DFT results

With r2SCAN+rVV10, we obtain for AsBiCsZn [I4/mmm] an enthalpy of formation of -0.37 eV atom⁻¹.

Calculations on AgLa₃ [R3̄c] with r2SCAN+rVV10 yield an enthalpy of formation of -0.05 eV atom⁻¹.

With DFT (r2SCAN), we obtain for AsBe₄Si [Cmmm] an enthalpy of formation of 0.52 eV atom⁻¹.

Calculations on Al₂O₇Si₂ [C2/c] with hybrid DFT (HSE06) yield an enthalpy of formation of -3.02 eV atom⁻¹. Experiment gives Al2O7Si2 (phase not stated) a formation enthalpy of -767.5 kcal/mol (298 K).

Calculations on NaCaTa2O4F [P-6c2] with DFT (r2SCAN) yield an enthalpy of formation of -2.85 eV atom⁻¹.

With r2SCAN+U, we obtain for Ca3Fe7Si6O24 [C2] an enthalpy of formation of -2.60 eV atom⁻¹.

Calculations on Hf₃MgN₄ [P6₃/mmc] with DFT (r2SCAN) yield an enthalpy of formation of -1.81 eV atom⁻¹.

With r2SCAN+U, we obtain for AlBFeO₁₂P₃ [P6₃] an enthalpy of formation of -2.57 eV atom⁻¹.

Calculations on NO₅TaTiV₂ [P1] with r2SCAN+U yield an enthalpy of formation of -2.53 eV atom⁻¹.

With HSE06+D3, we obtain for hafnium oxide (HfO₂) [R3̄] an enthalpy of formation of -3.53 eV atom⁻¹. In experiments on HfO2 (P21/c), the formation enthalpy is -1117 kJ/mol (298 K).

With DFT (r2SCAN), we obtain for AcPd [Pm3̄m] an enthalpy of formation of -0.72 eV atom⁻¹.

Calculations on In2Al3As5 [C2] with r2SCANh yield an enthalpy of formation of -0.56 eV atom⁻¹.

Calculations on Ni₂Rh₃Y₅ [R3̄m] with DFT (r2SCAN) yield an enthalpy of formation of -0.64 eV atom⁻¹.

Calculations on NiO₃Rh [R3̄] with r2SCAN+U yield an enthalpy of formation of -1.05 eV atom⁻¹.

With DFT (r2SCAN), we obtain for Gd₉O₂₈TaTi₆ [P1] an enthalpy of formation of -3.58 eV atom⁻¹.

Calculations on Ge₃Lu₂O₉ [P2₁3] with r2SCANh yield an enthalpy of formation of -2.56 eV atom⁻¹.